First-principles data

Task: estimate the PBEsol result for Cs2 Ge1 I6 Pb1 (Fm-3m, No. 225) (remark: doubtful).
Answer: average ε∞ 8.102 and long-wavelength refractive index n∞ averaged over polarisation directions 2.846

Q: What does PBE+D3(BJ) give for Al4 S1 Se1 Te2 (P3m1, No. 156) (P = 1 GPa) (remark: doubtful)?
A: The average ε∞ is 8.049.

Q: What does PBEsol give for ZnSe (zinc(II) selenide) (+2% biaxial (001) strain at constant perpendicular cell length) (remark: doubtful)?
A: The average ε∞ is 7.580 and the long-wavelength refractive index n∞ averaged over polarisation directions is 2.753.
In the lab, unstrained ZnSe (F-43m) shows an electronic permittivity of 5.9 and a refractive index of 2.4 (infrared).

Task: estimate the PBEsol result for Cd4S3Se (Pm) (remark: doubtful).
Answer: average ε∞ 6.752 and long-wavelength refractive index n∞ averaged over polarisation directions 2.598
Measurements on CdSe0.25S0.75 (alloy, P63mc) find a refractive index of 2.32 (film, transmission).

Task: estimate the PBEsol result for InAlP2 (P3m1) (+2% biaxial strain in the (11-20) plane, other dimensions held) (remark: doubtful).
Answer: average ε∞ 9.598 and long-wavelength refractive index n∞ averaged over polarisation directions 3.098
When InAlP2 (alloy, F-43m) is measured, the refractive index is 2.9251 (film, at 1735.21 nm, spectroscopic ellipsometry at 1.735 µm).

Task: estimate the PBE+D3(BJ) result for HfPtS4 (P2/m) (+0.8% biaxial strain in the (100) plane) (remark: doubtful).
Answer: average ε∞ 12.40 and long-wavelength refractive index n∞ averaged over polarisation directions 3.522

Q: What does PBE give for CdS (P63mc) (remark: doubtful)?
A: The average ε∞ is 6.214 and the long-wavelength refractive index n∞ averaged over polarisation directions is 2.493.
Experiment gives CdS (hexagonal, P63mc) an electronic permittivity of 5.3 (298 K). Experiment gives CdS (phase not stated) a refractive index of 2.5 (average).

Q: What does PBEsol give for Ruddlesden-Popper Sr2HfO4?
A: The average ε∞ is 4.141, the long-wavelength refractive index n∞ averaged over polarisation directions is 2.035 and the birefringence (ne − no) is 0.026.

Task: estimate the PBE+D3(BJ) result for Cl8 I3 Sb1 (P-1, No. 2) (+1% axial strain in the [100] direction) (remark: doubtful).
Answer: average ε∞ 4.502 and long-wavelength refractive index n∞ averaged over polarisation directions 2.122

Q: What does PBEsol give for In3AlN4 (P3m1) (on the lattice of Ga3AlN4) (remark: doubtful)?
A: The average ε∞ is 6.907 and the long-wavelength refractive index n∞ averaged over polarisation directions is 2.628.

Task: estimate the PBE result for h-scandium mononitride (P6_3/mmc, No. 194) (remark: doubtful).
Answer: average ε∞ 8.057 and long-wavelength refractive index n∞ averaged over polarisation directions 2.838
When ScN (Fm-3m) is measured, the electronic permittivity is 8.3 (film, spectroscopic ellipsometry) and the refractive index is 2.46.

Q: What does PBEsol give for anti-K2NiF4-type Sr4Sb2O (remark: doubtful)?
A: The average ε∞ is 9.383 and the long-wavelength refractive index n∞ averaged over polarisation directions is 3.063.